[rev-vdW-DF2] Fe7Al2 (space group P-3m1): magnetic moment = 1.66 μB/atom
[DFT-r2SCAN] MgY₃C (space group #221), +3% strain applied along the [110] axis: lowest zone-centre optic mode frequency (negative when imaginary) = 81.98 cm^-1
[MACE-MPA-0+D3(BJ) (machine-learned potential)] GaAlB₂N₄ (space group #38): lowest zone-centre optic mode frequency (negative when imaginary) = 190.8 cm^-1
[DFT-r2SCAN] Hf2Si3C5 (space group I-4m2): average DOS within approximately ±0.2 eV of the Fermi level = 0.051 states/eV per atom
[DFT-r2SCAN] RbLiGeF₆ (space group #149), strained +1.2% in shear between [0001] and [11̄00]: lowest zone-centre optic mode frequency (negative when imaginary) = 64.09 cm^-1, average ε∞ = 1.866, directionally averaged long-wavelength refractive index = 1.366
[DFT-r2SCAN] BaYO₂Cl (space group #99): cell volume per atom = 23.1 Å^3/atom
[PET-OMat-S (machine-learned potential)] Zr₂Pd₂LiAg (space group #38): cell volume per atom = 17.9 Å^3/atom
[sX-LDA] HfSnO4 (space group P21/m): calculated band gap = 4.35 eV
[DFT-HSE06] PdSe₂F (space group #20), +3% strain applied along the [100] axis: average DOS within approximately ±0.2 eV of the Fermi level = 0.331 states/eV per atom, strain energy Es = 1.909 meV atom⁻¹, axial stress under uniaxial loading (tensile positive) = 1.110 GPa
[PET-MAD-S 1.6 (machine-learned potential)] KAuSe₂ (space group #127), -2% biaxial strain parallel to (100) (remark: without LO-TO splitting): highest Γ-point phonon frequency = 228 cm^-1; vs measured: unstrained KAuSe2 (P4/mbm): highest zone-centre phonon 231 cm⁻¹ (far-infrared absorption)
[DFT-r2SCAN] Rb₂PdO₂ (space group #71): calculated Eg (direct) = 1.702 eV
[DFT-r2SCAN] InAuO2 (space group P63/mmc) (remark: without LO-TO splitting): highest Γ-point phonon frequency = 672 cm^-1
[DFT (LDA)] TaSn (space group #139), in the VSn lattice: average DOS within approximately ±0.2 eV of the Fermi level = 0.789 states/eV per atom, average electron speed at the Fermi level = 4.044 10⁵ m/s
[BEEF-vdW] ScPd₂Cu (space group #123): cell volume per atom = 15.7 Å^3/atom
[DFT-PBEsol] Sr₂SnS₃Se (space group #40): conduction-band effective mass = 0.37 mₑ
[DFT-r2SCAN] RhCu2Mg3 (space group P4/mmm): heat of formation = -0.22 eV per atom
[DFT-PBEsol] ordered InAs₀.₂₅Sb₀.₇₅ (space group #25): cell volume per atom = 33.0 Å^3/atom
[AM05] TaNi₂Al (space group #123): cell volume per atom = 12.7 Å^3/atom
[DFT-r2SCAN] CuAl₃As₂Te₂ (space group #115) (remark: doubtful): harmonic mean of the directional hole effective masses = 0.350 mₑ
[SevenNet-0 (machine-learned potential)] Rb₃La₃S₃Te₂Se (space group #8): compression modulus = 27 GPa
[PBE0] NaGeSb (space group #156): cell volume per atom = 27.8 Å^3/atom
[DFT-HSE06] CsSnH (space group #40), strained +1.5% in shear between [010] and [100]: avg. NN distance rNN = 2.166 Å, shortest bond length from H to its first coordination sphere = 1.798 Å, distance from H to its farthest first-shell neighbor = 1.798 Å
[DFT-r2SCAN] ordered NaBr₀.₇₅Cl₀.₂₅ (space group #38): heat of formation = -1.84 eV per atom
[revPBE0] MgZnCuInS₄ (space group #82), strained +6.75% in shear between [001] and [110]: calculated band gap = 2.86 eV